{"compound": "MgRuAs (10-10) surface", "space_group": "P-62m, No. 189", "system": "11.6 Å thick film", "method": "hybrid DFT (HSE06)", "calculated band gap [eV]": 0.0}
{"compound": "InGaAl₄As₆", "space_group": "P3m1, No. 156", "system": "neutral As antisite on the Ga site (As_Ga), 48-atom supercell", "method": "DD-RSH-CAM", "calculated widest gap near the Fermi level [eV]": 0.625, "calculated gap between filled and empty levels [eV]": 0.625, "net spin moment of the cell [μB]": 0.000, "largest spin moment on one atom [μB]": 0.000}
{"compound": "Pd8SbP2", "space_group": "C2/m", "system": "Ag substituting for Pd (site 3 of 3), 6.25% Ag", "method": "HISS", "density of states within about 0.4 eV of the Fermi level [states/eV per atom]": 0.258}
{"compound": "SrCaPt", "space_group": "F-43m, No. 216", "system": "neutral Ca monovacancy (V_Ca), pure-element reservoirs, 48-atom supercell", "method": "mBEEF", "remark": "doubtful: it includes the strain energy of another functional's geometry", "formation energy [eV]": 0.7}
{"compound": "ecandrewsite (ZnTiO₃)", "system": "As atom occupying a Zn lattice site (As_Zn), 1-in-8 replacement", "method": "DFT (PBEsol)", "lattice constant a [Å]": 5.096, "lattice constant c [Å]": 13.93, "mean distance from the doped site to its 6 nearest neighbours [Å]": 2.130, "change in volume per atom [%]": 1.629}
{"compound": "MgPd₅", "space_group": "R32, No. 155", "method": "DFT (PBEsol)", "density of states within about 0.4 eV of the Fermi level [states/eV per atom]": 1.264}
{"compound": "zircon-type LuVO₄", "system": "Sc atom occupying a Lu lattice site (Sc_Lu), 1-in-8 replacement", "method": "r2SCAN+D3(BJ)-ATM", "calculated widest gap near the Fermi level [eV]": 3.278, "calculated gap between filled and empty levels [eV]": 3.278, "measured": "undoped LuVO4 (I41/amd): band gap 3.76 eV (optical absorption)"}
{"compound": "ordered CdSn₀.₇₅Ge₀.₂₅As₂", "space_group": "C2, No. 5", "method": "Hartree-Fock", "remark": "doubtful: it includes the strain energy of another functional's geometry", "energy of mixing from CdSnAs2 and CdGeAs2 in the I-42d structure [meV/atom]": 5.924}
{"compound": "TaMn₂S₆", "space_group": "C2/m, No. 12", "method": "hybrid DFT (HSE06)", "remark": "doubtful: it includes the strain energy of another functional's geometry", "formation energy [eV/atom]": -0.7}
{"compound": "Fe₂PtNi (100) surface", "space_group": "I4/mmm, No. 139", "system": "5.5 Å thick film", "method": "hybrid DFT (HSE06)", "density of states within about 0.2 eV of the Fermi level [states/eV per atom]": 0.300, "spin polarisation near the Fermi level [%]": -19.44, "largest spin moment on one atom [μB]": 3.532}
{"compound": "Pt2Sn5", "space_group": "R-3m", "method": "DFT (r2SCAN)", "formation energy [eV/atom]": -0.3}
{"compound": "ordered ZrPtTeS₀.₅Se₂.₅", "space_group": "Pm, No. 6", "method": "MACE-MPA-0 (machine-learned potential)", "remark": "doubtful: it includes the strain energy of another functional's geometry", "formation energy [eV/atom]": -0.8}